Computed values

Within r2SCANh, B-vanadia is found to have a volume of 10 Å³/atom. In the lab, V2O5 (Pmmn) shows a volume of 12.65 Å³/atom (diffraction). Ni4In2RhRuO12 (space group P1) was studied in r2SCAN, where its calculated band gap equals 0.0 eV. Sr2Ca3Cr2O7 (space group Immm, orthorhombic) was studied in r2SCAN, where its magnetic moment equals 0.0 μB/atom. the yttrium hypocarbide(0001) surface (space group R-3m, rhombohedral) was studied in PBEsol, where its work function equals 3.8 eV. When Y2C (R-3m) is measured, the work function is 2.9 eV (polycrystal, photoelectron spectroscopy). Within r2SCAN+rVV10, Sr2BeAs2 (space group P4_2/mcm, tetragonal) is found to have a formation energy of -1.1 eV/atom. Within the study of a defect (r2SCAN, against HSE06's band edges), O vacancy in CaSc2O4 (space group Pnma) is found to have a mid-gap formation energy of an O vacancy at the oxygen-poor limit of -1.41 eV. manganese(II) antimonate (space group P4_2/mnm, tetragonal) was studied in HSE06, where its largest atomic moment equals 4.20 μB, its magnetisation equals 0.00 T and its lead of parallel spins over the best other order equals -5 meV per magnetic atom. Experimentally, MnSb2O6 (trigonal chiral P321) has an ordered moment of 4.6 μB (for Mn, 2.6 K, neutron powder diffraction). Experimentally, MnSb2O6 (trigonal chiral layered, P321) has a saturation moment per atom of 0.5444 μB (powder, in a saturating field, 2.4 K, pulsed-field magnetisation). LuP2O2N3 (space group P2_1/c, monoclinic) (pair: N O) was studied in a learned potential, in random cells that it relaxed and DFT didn't, where its ordering energy by a learned potential, in cells that it relaxed and DFT didn't equals 261 meV per atom.